## RhTlCs2Cl6 [Fm-3m]
DFT (r2SCAN) results
lattice parameter a: 10.67 Å
ρ: 4.297 g/cm³
average nearest-neighbor distance: 2.707 Å

## gamma-MnO2 [C2/m]
DFT (r2SCAN) results
remark: not the ground state
lattice parameter a: 13.47 Å
unit cell dimension b: 2.856 Å
c: 4.528 Å
ρ: 4.981 g/cm³
average nearest-neighbor distance: 1.881 Å
lattice parameter β (conventional cell): 93.53 deg
measured: MnO2 (pyrolusite, P42/mnm): density = 5.06 g/cm³ (from specific gravity)

## C2H8IN [C2/m]
r2SCAN+D3(BJ) results
lattice parameter a: 10.70 Å
unit cell dimension b: 9.781 Å
c: 5.427 Å
ρ: 2.141 g/cm³
average nearest-neighbor distance: 1.191 Å
lattice parameter β (conventional cell): 109.1 deg

## WPd7 [I4/mmm], at 4.5 GPa
DFT (r2SCAN) results
lattice parameter a: 3.906 Å
c: 15.38 Å
ρ: 13.15 g/cm³
average nearest-neighbor distance: 2.708 Å
shortest center-to-vertex distance in the Pd coordination polyhedron: 2.689 Å
first-shell Pd bond distance (max.): 2.815 Å

## C8H4Cl2N2 [C2/c], at 2 GPa
r2SCAN+D3(BJ) results
lattice parameter a: 3.600 Å
unit cell dimension b: 18.39 Å
c: 10.30 Å
ρ: 1.942 g/cm³
average nearest-neighbor distance: 1.249 Å
shortest center-to-vertex distance in the C coordination polyhedron: 1.081 Å
measured: C8H4Cl2N2 (C2/c): a = 3.828, b = 18.905, c = 10.887 Å (120 K, X-ray diffraction, on the paper's own axes)

## Sr2RuO4 [I4/mmm], at 15 GPa
DFT (r2SCAN) results
lattice parameter a: 3.759 Å
c: 12.42 Å
ρ: 6.438 g/cm³
average nearest-neighbor distance: 2.056 Å
measured: Sr2RuO4 (K2NiF4 type, I4/mmm) at ambient pressure: a = 3.875, c = 12.728 Å, density = 5.911 g/cm³

## WYAs3 [P2_1/m], -1% (001) biaxial strain
DFT (r2SCAN) results
lattice parameter a: 7.290 Å
unit cell dimension b: 4.235 Å
c: 10.10 Å
ρ: 5.551 g/cm³
average nearest-neighbor distance: 2.492 Å
shortest center-to-vertex distance in the W coordination polyhedron: 2.358 Å

## Ge5Te6 [R-3m], +1% (0001) biaxial strain
r2SCAN+rVV10 results
lattice parameter a: 4.120 Å
c: 61.01 Å
ρ: 6.269 g/cm³
average nearest-neighbor distance: 2.845 Å
shortest center-to-vertex distance in the Te coordination polyhedron: 2.792 Å
first-shell Te bond distance (max.): 3.164 Å

## C4Cl4S3 [P-1], at a pressure of 3 GPa
r2SCAN+D3(BJ) results
lattice parameter a: 7.072 Å
unit cell dimension b: 7.493 Å
c: 8.401 Å
ρ: 2.434 g/cm³
average nearest-neighbor distance: 1.651 Å
shortest center-to-vertex distance in the Cl coordination polyhedron: 1.685 Å

## Ni7Rh3 [C2/m]
DFT (PBEsol) results
lattice parameter a: 12.91 Å
unit cell dimension b: 3.578 Å
c: 5.059 Å
ρ: 10.43 g/cm³
average nearest-neighbor distance: 2.500 Å
lattice parameter β (conventional cell): 101.5 deg

## Ti3Si4C7 [R3m]
DFT (r2SCAN) results
lattice parameter a: 3.165 Å
c: 55.66 Å
ρ: 3.507 g/cm³
average nearest-neighbor distance: 1.927 Å
shortest center-to-vertex distance in the Si coordination polyhedron: 1.883 Å
first-shell Si bond distance (max.): 1.927 Å

## PtNiPdSi2 [Pmc2_1], +2.4% (100) biaxial strain
DFT (r2SCAN) results
lattice parameter a: 2.810 Å
unit cell dimension b: 6.997 Å
c: 6.847 Å
ρ: 10.27 g/cm³
average nearest-neighbor distance: 2.404 Å
shortest center-to-vertex distance in the Si coordination polyhedron: 2.377 Å

## SnS [P21/m], +2% biaxial strain in the (001) plane
r2SCAN+rVV10 results
lattice parameter a: 4.338 Å
unit cell dimension b: 4.096 Å
c: 5.912 Å
ρ: 5.021 g/cm³
average nearest-neighbor distance: 2.631 Å
shortest center-to-vertex distance in the Sn coordination polyhedron: 2.631 Å
measured: unstrained SnS (orthorhombic, Pnma): density = 5.08 g/cm³

## Cu2La2O5 [Pbam], +1.2% (001) biaxial strain
DFT (r2SCAN) results
lattice parameter a: 5.503 Å
unit cell dimension b: 10.63 Å
c: 3.864 Å
ρ: 7.126 g/cm³
average nearest-neighbor distance: 2.041 Å
shortest center-to-vertex distance in the Cu coordination polyhedron: 1.912 Å
measured: Cu2La2O5 (Pbam): a = 5.535, b = 10.449, c = 3.873 Å (10 K, diffraction, on the paper's own axes)

## Al10MgO16 [R3m]
hybrid DFT (HSE06) results
lattice parameter a: 5.655 Å
c: 27.10 Å
ρ: 3.651 g/cm³
average nearest-neighbor distance: 1.814 Å
shortest center-to-vertex distance in the Al coordination polyhedron: 1.747 Å
first-shell Al bond distance (max.): 2.010 Å

## PtFe7 [Cmmm], -2% (010) biaxial strain
DFT (PBEsol) results
lattice parameter a: 2.795 Å
unit cell dimension b: 4.199 Å
c: 15.58 Å
ρ: 10.64 g/cm³
average nearest-neighbor distance: 2.363 Å
shortest center-to-vertex distance in the Fe coordination polyhedron: 2.339 Å

## Al5GaP4As2 [Cm]
DFT (r2SCAN) results
lattice parameter a: 14.52 Å
unit cell dimension b: 3.908 Å
c: 9.328 Å
ρ: 3.119 g/cm³
average nearest-neighbor distance: 2.382 Å
lattice parameter β (conventional cell): 105.8 deg

## ordered In0.2Ga0.8As [Cm]
hybrid DFT (HSE06) results
lattice parameter a: 13.51 Å
unit cell dimension b: 4.071 Å
c: 9.984 Å
ρ: 5.335 g/cm³
average nearest-neighbor distance: 2.473 Å
lattice parameter β (conventional cell): 119.4 deg

## Ga2SiGeO6 [P31m], at a pressure of 9 GPa
hybrid DFT (HSE06) results
lattice parameter a: 4.836 Å
c: 5.604 Å
ρ: 4.918 g/cm³
average nearest-neighbor distance: 1.747 Å
shortest center-to-vertex distance in the O coordination polyhedron: 1.631 Å
first-shell O bond distance (max.): 1.920 Å

## Fe2MgSr3O9 [P-3m1]
DFT (r2SCAN) results
lattice parameter a: 5.417 Å
c: 6.662 Å
ρ: 5.325 g/cm³
average nearest-neighbor distance: 2.014 Å
shortest center-to-vertex distance in the Fe coordination polyhedron: 1.791 Å
first-shell Fe bond distance (max.): 1.940 Å

## cubic Mg2Si, [111] axis strained uniaxially by +1.6%
DFT (r2SCAN) results
lattice parameter a: 6.351 Å
ρ: 1.989 g/cm³
average nearest-neighbor distance: 2.740 Å
shortest center-to-vertex distance in the Si coordination polyhedron: 2.740 Å
first-shell Si bond distance (max.): 2.780 Å
average lateral strain: -0.253 %
measured: unstrained Mg2Si (Fm-3m): density = 1.94 g/cm³ (300 K); unstrained Mg2Si (β, cubic, Fm-3m): a = 6.351 Å (precipitate phase in Al-Mg-Si alloys)

## Mn2YB6 [Immm]
DFT (r2SCAN) results
lattice parameter a: 3.102 Å
unit cell dimension b: 6.418 Å
c: 8.229 Å
ρ: 5.346 g/cm³
average nearest-neighbor distance: 1.922 Å

## C8H20AuF6N4P [C2/m], at a pressure of 1 GPa
HSE06+D3 results
lattice parameter a: 12.12 Å
unit cell dimension b: 6.919 Å
c: 8.420 Å
ρ: 2.444 g/cm³
average nearest-neighbor distance: 1.219 Å
shortest center-to-vertex distance in the Au coordination polyhedron: 2.047 Å
measured: C8H20AuF6N4P (C2/m): a = 12.255, b = 7.216, c = 8.599 Å (single crystal, 90 K, single-crystal X-ray diffraction, on the paper's own axes)

## ZnNiY2 [P2_1/m], [001] axis strained uniaxially by -0.8%
DFT (r2SCAN) results
lattice parameter a: 5.831 Å
unit cell dimension b: 4.406 Å
c: 7.248 Å
ρ: 5.824 g/cm³
average nearest-neighbor distance: 2.756 Å
shortest center-to-vertex distance in the Y coordination polyhedron: 2.743 Å

## Al4AgIrSc2 [Amm2], -1.5% (010) biaxial strain
DFT (r2SCAN) results
lattice parameter a: 6.702 Å
unit cell dimension b: 4.247 Å
c: 9.673 Å
ρ: 6.006 g/cm³
average nearest-neighbor distance: 2.582 Å
shortest center-to-vertex distance in the Sc coordination polyhedron: 2.707 Å

## Mg3N2 [P-3m1]
DFT (r2SCAN) results
lattice parameter a: 3.413 Å
c: 5.640 Å
ρ: 2.945 g/cm³
average nearest-neighbor distance: 2.118 Å
measured: Mg3N2 (body-centred cubic, Ia-3): density = 2.71 g/cm³

## Zn2Be2STe3 [R3m]
hybrid DFT (HSE06) results
lattice parameter a: 4.042 Å
c: 39.54 Å
ρ: 5.019 g/cm³
average nearest-neighbor distance: 2.369 Å
shortest center-to-vertex distance in the Be coordination polyhedron: 2.080 Å
first-shell Be bond distance (max.): 2.463 Å

## C18H8B2N4O4 [P-1]
r2SCAN+D3(BJ) results
remark: doubtful: two programs disagree under rVV10
lattice parameter a: 5.824 Å
measured: a = 5.962, b = 6.024, c = 12.686 Å (single crystal, 173 K, single-crystal X-ray diffraction, on the paper's own axes)

## YZnGa [Imm2]
DFT (PBEsol) results
lattice parameter a: 4.347 Å
unit cell dimension b: 7.100 Å
c: 7.500 Å
ρ: 6.428 g/cm³
average nearest-neighbor distance: 2.686 Å
shortest center-to-vertex distance in the Y coordination polyhedron: 2.996 Å

## PdIn5 [P4/mmm], -1.5% uniaxial strain along [110]
DFT (r2SCAN) results
lattice parameter a: 4.592 Å
c: 7.122 Å
ρ: 7.525 g/cm³
average nearest-neighbor distance: 2.825 Å
shortest center-to-vertex distance in the In coordination polyhedron: 2.782 Å
first-shell In bond distance (max.): 3.279 Å

## C15 ZrFe2 [Fd-3m]
DFT (PBEsol) results
lattice parameter a: 6.918 Å
ρ: 8.141 g/cm³
average nearest-neighbor distance: 2.587 Å
shortest center-to-vertex distance in the Fe coordination polyhedron: 2.446 Å
first-shell Fe bond distance (max.): 2.446 Å
measured: a = 7.04 Å (MgCu2 type (C15)), density = 7614 kg/m³ (C15 Laves, polycrystal, X-ray density)

## C4H12Br6O4Ta2 [P-1], -3% biaxial strain in the (001) plane
HSE06+D3 results
lattice parameter a: 6.433 Å
unit cell dimension b: 7.040 Å
c: 9.603 Å
ρ: 3.913 g/cm³
average nearest-neighbor distance: 1.490 Å
shortest center-to-vertex distance in the Ta coordination polyhedron: 1.813 Å
measured: C4H12Br6O4Ta2 (P-1): a = 6.51, b = 7.174, c = 9.206 Å (100 K, X-ray diffraction, on the paper's own axes)